| formula | space group | system | theory | remark | result | measured |
|---|---|---|---|---|---|---|
| wolframite-type ScTaO4(010) surface | - | - | r2SCAN meta-GGA | - | surface energy 1.05 J/m² | - |
| Li4CaP2 | No. 166 | - | self-consistent phonons (a learned potential corrected by r2SCAN, on DFT's structure as the potential relaxed it when warm) | - | vibrational free energy at 300 K by SCPH in a potential corrected to r2SCAN 22.8 meV per atom; volume at 300 K by SCPH in a potential corrected to r2SCAN 16.93 Å³ per atom; anharmonicity σ at 300 K by SCPH in a potential corrected to r2SCAN 0.233 | - |
| Mg2GaPN4 | No. 31 | - | r2SCAN's bands fitted to HSE06's (with spin-orbit coupling) | - | band gap of the bands used, in HSE06 with spin-orbit coupling 4.05 eV | - |
| La5Pt2 | No. 15 | - | r2SCAN meta-GGA | the magnetic order is undecided | net moment 0.07 μB per atom | - |
| tetragonal BiOBr | No. 129 | - | HSE06+D3 | - | calculated band gap 3.01 eV | band gap 2.65 eV (powder, diffuse-reflectance absorption edge) |
| rock-salt GaN | No. 225 | - | r2SCAN meta-GGA | - | electronic permittivity by r2SCAN 7.30 | GaN (P63mc): electronic permittivity 5.5 |
| TiW4 | No. 166 | - | r2SCAN meta-GGA | - | energy of formation -0.09 eV per atom | - |
| HfSe5 | No. 63 | - | Meep, on r2SCAN | - | wire-grid extinction ratio at 365 nm 13.4 dB; wire-grid transmittance at 365 nm 69 % | - |
| CdGaAsS | R3m | - | BSE on r2SCAN | - | linear dichroism of the S K edge 0.08 Mb; depth of the S K edge's first peak under the conduction band by the Bethe-Salpeter equation -3.2 eV | - |
| Mo2GaC MAX phase(10-10) surface | No. 194 | - | r2SCAN meta-GGA | - | surface energy 1.69 J/m² | - |
| Zn2VN3 | Cmc21 | - | r2SCAN meta-GGA | - | lattice thermal conductivity in its best direction at 300 K by the Boltzmann equation in r2SCAN 28.63 W/(m K); share of the lattice thermal conductivity in r2SCAN at 300 K that is left in grains of 50 nm 24.4 % | - |
| Mg2CdTeS2 | No. 36 | - | r2SCAN+rVV10 | - | bulk modulus 53 GPa | - |
| Y3PdO | No. 63 | - | r2SCAN meta-GGA | the magnetic order is undecided | net moment 0.00 μB per atom | - |
| Ti2SnO5 | No. 59 | - | HSE06 hybrid DFT | - | calculated least direct gap 3.35 eV; density 4.52 g/cm³; energy above competing phases 127 meV/atom | - |
| scheelite-type YAsO4 | I41/a | (001) surface | r2SCAN+rVV10 | - | surface energy 1.12 J/m² | - |
| TiW2 | No. 69 | - | r2SCAN meta-GGA | - | density 14.38 g/cm³; energy above competing phases 64 meV/atom; cohesive energy 6.88 eV/atom; states at Fermi level 0.84 per eV per atom | - |
| Rb3Cd4 | Cmcm | - | r2SCAN+rVV10 | - | volume 38.6 Å³ per atom | - |
| Sr5Cu2O8 | No. 139 | - | perturbation theory (r2SCAN+U) | - | electronic permittivity, as AMSET was given it 4.6 | - |
| Ca2Ge3O8 | No. 12 | temperature: 300, mass of: Ge, mass: 54.9 | Boltzmann equation in PET-OMat, on a structure that the potential relaxed and DFT didn't, with Ge's mass set to 54.9 | - | mean lattice thermal conductivity at 300 K by the Boltzmann equation in a learned potential, with one element's mass changed 5.19 W/(m K); lattice thermal conductivity in its best direction at 300 K by the Boltzmann equation in a learned potential, with one element's mass changed 6.63 W/(m K); lattice thermal conductivity in its worst direction at 300 K by the Boltzmann equation in a learned potential, with one element's mass changed 4.30 W/(m K); ratio of the best direction's lattice thermal conductivity to the worst's at 300 K by the Boltzmann equation in a learned potential, with one element's mass changed 1.54; mean lattice thermal conductivity with one isotope of each element at 300 K by the Boltzmann equation in a learned potential, with one element's mass changed 5.23 W/(m K); mean width of the phonons, as a share of their frequency, at 300 K by the Boltzmann equation in a learned potential, with one element's mass changed 3.20 % | - |
| CrP2Se6(0001) surface | No. 146 | - | r2SCAN meta-GGA | - | surface energy 0.03 J/m² | - |
| AgMg2GaTe4 | No. 121 | - | r2SCAN meta-GGA | - | density 4.74 g/cm³; energy above competing phases 14 meV/atom; cohesive energy 2.96 eV/atom | - |
| Na2Sn(C2O4)2 | No. 15 | - | HSE06 hybrid DFT | - | calculated band gap 4.10 eV | - |
| Li2MgF4 | No. 91 | - | r2SCAN+rVV10 | - | volume 9.9 Å³ per atom | - |
| YTlSn | No. 63 | - | r2SCAN+rVV10, from the Fermi surface | - | mean plasma frequency 4.85 eV | - |